Simulation summary

Within PET-MAD-S 1.6+D3(BJ) (machine-learned potential), ordered Cd<sub>0.5</sub>Zn<sub>0.5</sub>Te in Cm is found to have a volume of 31 Å^3/atom.
Within r2SCAN meta-GGA, Ti<sub>2</sub>WCu in P4/mmm is found to have a volume of 15 Å^3/atom.
Within DFT (PBEsol), Sr<sub>4</sub>IrRuO<sub>8</sub> in Cmmm (remark: doubtful) is found to have a volume of 13 Å^3/atom.
Within MACE-MPA-0 (machine-learned potential), Hf<sub>4</sub>Se in I-42d is found to have a volume of 21 Å^3/atom.
Within HSE06 hybrid DFT, Ba<sub>2</sub>Ni<sub>3</sub>PdP<sub>8</sub> in P-4m2 is found to have a volume of 18 Å^3/atom.
Within DFT (PBEsol), TiRuAgAl in I-4m2 is found to have a volume of 15 Å^3/atom.
Cs2AgPbCl6 in Fm-3m was studied in vdW-DF3-opt1, where its volume equals 30 Å^3/atom.
InSbTe2 in R-3m was studied in r2SCAN meta-GGA, where its volume equals 32 Å^3/atom.
In experiments on InAs (F-43m), the volume is 27.79 Å³/atom (diffraction). Within r2SCAN meta-GGA, wurtzite indium(III) arsenide is found to have a volume of 28 Å^3/atom.
Within PET-OMat-S (machine-learned potential), MoCu<sub>3</sub>RuNi<sub>3</sub> in Pmm2 is found to have a volume of 12 Å^3/atom.
A15 triniobium aluminide was studied in DFT (PBEsol), where its volume equals 17 Å^3/atom.
Zn<sub>3</sub>Se<sub>2</sub>Te in I-4m2 was studied in DFT (PBEsol), where its volume equals 24 Å^3/atom.